Computed values

Compound, Symmetry, System, Theory, Remark, Result, experiment
Ba2IrAu, "R3m, No. 160", biaxially strained by +2.4% in the (0001) plane, HSE06, "doubtful: the average over energy may be far from the value at the Fermi level itself, and can even change the other way", DOS within ~0.2 eV of EF 0.543 states/eV per atom, -
In3Te4, R-3m, -3% uniaxial strain along [0001], HSE06+D3(BJ), -, DOS within ~0.2 eV of EF 0.179 states/eV per atom; E_strained − E_unstrained 3.406 meV/atom; uniaxial stress (tension positive) -1.268 GPa, -
RuC, "Immm, No. 71", -, r²SCAN+SOC, -, DOS within ~0.2 eV of EF 0.437 states/eV per atom; average Fermi velocity 4.754 10⁵ m/s, -
Sc5Bi4S, "I4/mmm, No. 139", with the lattice vectors of Sc5Sb4S, HLE17, -, DOS within ~0.2 eV of EF 0.325 states/eV per atom, -
Nb6FeSn2, "P-62m, No. 189", -, HSE06, -, DOS within ~0.2 eV of EF 0.495 states/eV per atom, -
MnNiN2, "I-42d, No. 122", -, PBEsol, -, DOS within ~0.2 eV of EF 0.703 states/eV per atom, -
RhCu7, "P-6m2, No. 187", -, PBEsol, -, DOS within ~0.2 eV of EF 0.404 states/eV per atom, -
SnGa2GeP4, "Fmm2, No. 42", with the lattice vectors of SnIn2GeP4, HSE06, -, DOS within ~0.2 eV of EF 0.216 states/eV per atom, -
BaLaGe2, "Cmcm, No. 63", -, HSE12s, -, DOS within ~0.2 eV of EF 0.580 states/eV per atom, -
ZrTiPd2Si4, "Pm, No. 6", "(001) plane strained biaxially by +1.5%, remaining dimensions unchanged", r²SCAN, -, DOS within ~0.2 eV of EF 0.388 states/eV per atom; E_strained − E_unstrained 7.142 meV/atom; mean in-plane stress σ∥ (positive = tensile) 4.791 GPa, -
TiMoAlC, "P-3m1, No. 164", -, optB88-vdW, -, DOS within ~0.2 eV of EF 0.317 states/eV per atom, -
CrAu4, "I4/m, No. 87", -, PBEsol, -, DOS within ~0.2 eV of EF 0.532 states/eV per atom; maximum site-projected spin moment 3.394 μ_B, "ordered moment = 3.2 μB (Au4X structure, for Cr, literature magnetic measurement)"
PdNi2, P-3m1, -0.75% biaxial strain in the (0001) plane, PBEsol, -, DOS within ~0.2 eV of EF 1.676 states/eV per atom; average Fermi velocity 2.573 10⁵ m/s; spin polarization near EF -77.11 %; maximum site-projected spin moment 0.732 μ_B; mL (most magnetic element) 0.062 μ_B; E_strained − E_unstrained 1.855 meV/atom, -
Sc2InS, "R3m, No. 160", -, r²SCAN+rVV10, -, DOS within ~0.2 eV of EF 0.510 states/eV per atom; average Fermi velocity 3.818 10⁵ m/s, -
BaHgIn, "P63/mmc, No. 194", -, PBEsol+D3(BJ), doubtful, DOS within ~0.2 eV of EF 0.722 states/eV per atom, -
RhCoNi2Al4, "Amm2, No. 38", -, PBEsol, -, DOS within ~0.2 eV of EF 0.511 states/eV per atom; spin polarization near EF -0.33 %; maximum site-projected spin moment 0.282 μ_B, -
VRh, "Pmma, No. 51", with the lattice vectors of NbRh, AM05, -, DOS within ~0.2 eV of EF 1.406 states/eV per atom; average Fermi velocity 2.918 10⁵ m/s; spin polarization near EF -2.36 %; maximum site-projected spin moment 0.724 μ_B, -
CaPdP, P63/mmc, +1% biaxial strain in the (10-10) plane, PBEsol, -, DOS within ~0.2 eV of EF 0.602 states/eV per atom; E_strained − E_unstrained 1.635 meV/atom; mean in-plane stress σ∥ (positive = tensile) 1.352 GPa, -
Fe5Pb, "Cmmm, No. 65", -, r²SCAN, -, DOS within ~0.2 eV of EF 0.629 states/eV per atom; spin polarization near EF -49.00 %; maximum site-projected spin moment 2.907 μ_B, -
PtAg3Cu4, Pmm2, +1% biaxial strain in the (100) plane, PBEsol, -, DOS within ~0.2 eV of EF 0.247 states/eV per atom; E_strained − E_unstrained 1.052 meV/atom; mean in-plane stress σ∥ (positive = tensile) 1.354 GPa, -
BaAlGe, "P-6m2, No. 187", -, LDA+SOC, -, DOS within ~0.2 eV of EF 0.582 states/eV per atom; average Fermi velocity 4.247 10⁵ m/s, -
Nb2Ta5, R-3m, -, LDA, -, DOS within ~0.2 eV of EF 1.381 states/eV per atom, -
ZrHf4Co, "P4/mmm, No. 123", +2.4% uniaxial strain parallel to [001], LDA, -, DOS within ~0.2 eV of EF 1.115 states/eV per atom, -
MnAu5, Cmmm, -, r²SCAN, -, DOS within ~0.2 eV of EF 0.335 states/eV per atom; spin polarization near EF -18.39 %; Voigt–Reuss–Hill shear modulus 22.37 GPa; VRH Young's modulus 63.78 GPa; maximum site-projected spin moment 4.450 μ_B; νH 0.425, -
CaPdCuGa2, I-4m2, at 2.5 GPa, vdW-DF-C09, -, DOS within ~0.2 eV of EF 0.475 states/eV per atom, -
Ta2SC, "P63/mmc, No. 194", -, LDA, -, DOS within ~0.2 eV of EF 0.408 states/eV per atom, -
B2 FeAl, -, "uniaxial strain ∥ [110]: +2%, transverse dimensions constant", r²SCAN, "doubtful: the run may have ended in a false, metastable or unconverged electronic or spin state", DOS within ~0.2 eV of EF 1.096 states/eV per atom; average Fermi velocity 3.296 10⁵ m/s; spin polarization near EF -56.58 %; maximum site-projected spin moment 1.907 μ_B; E_strained − E_unstrained 28.59 meV/atom; uniaxial stress (tension positive) -8.294 GPa, unstrained FeAl (Pm-3m): ordered moment = 0 μB (for Fe)
Nb2Mn, I4/mmm, -, OFR2, -, DOS within ~0.2 eV of EF 0.512 states/eV per atom; average Fermi velocity 5.771 10⁵ m/s, -
Mg2Pb, "Fm-3m, No. 225", -, WC+SOC, doubtful, DOS within ~0.2 eV of EF 0.149 states/eV per atom, -
Sn4C2TeSe, "P-6m2, No. 187", P = 6 GPa, PBEsol+D3(BJ), doubtful, DOS within ~0.2 eV of EF 0.382 states/eV per atom, -
CaAg2AlSe4, "I222, No. 23", -, LDA, -, DOS within ~0.2 eV of EF 0.312 states/eV per atom, -
gray tin (Sn), -, under +4.5% shear between [001] and [110], OFR2, -, DOS within ~0.2 eV of EF 0.053 states/eV per atom; E_strained − E_unstrained 8.218 meV/atom; shear stress σs 1.296 GPa, -